DFT results

DFT-HSE06 predicts that the (112̄0) surface of rhombohedral C2 Si1 Zr1 (R3m) (6.6 Å slab) has a theoretical Eg (direct) of 1.619 eV.
DFT-PBEsol gives post-perovskite calcium iridate (remark: doubtful: it includes the strain energy of another functional's geometry) a formation enthalpy of -1.8 eV per atom.
PET-OMat-S+D3(BJ) (machine-learned potential) predicts that an atomically thin sheet of monoclinic Sb6 Se2 Te7 (C2/m) (2 layers thick) has a cleavage energy of 0.4 J m⁻².
DFT-r2SCAN predicts that neutral silicon on the germanium site (Si(Ge)) (site 1 of 3) in trigonal C1 Ge1 Si2 (P3m1) (supercell size: 36 atoms, reference: pure elements) (remark: doubtful: it includes the strain energy of another functional's geometry) has a defect formation energy of -0.3 eV.
DFT-PBEsol predicts that MoCrC2 (P-3m1) has a lowest zone-centre optic mode frequency (negative when imaginary) of 250.5 cm^-1.
HSEsol predicts that monoclinic N7 O1 Si6 (Pm) (far configuration) has a theoretical maximum gap around the Fermi energy of 2.884 eV and a theoretical energy gap between occupied and unoccupied states of 2.884 eV.
DFT-r2SCAN gives orthorhombic iron ditelluride a theoretical electronic band gap of 0.4 eV. As measured, it has a band gap of 0.35 eV (electrical transport).
DFT-PBE gives an oxygen dopant on a nitrogen site (O(N)) (next to 3 Nb and 3 V) in trigonal N3 Nb1 Ta1 V1 (P3m1) (x_O = 8.33%) a near-Fermi-level density of states (DOS, window half-width ≈ 0.4 eV) of 0.159 states/eV per atom.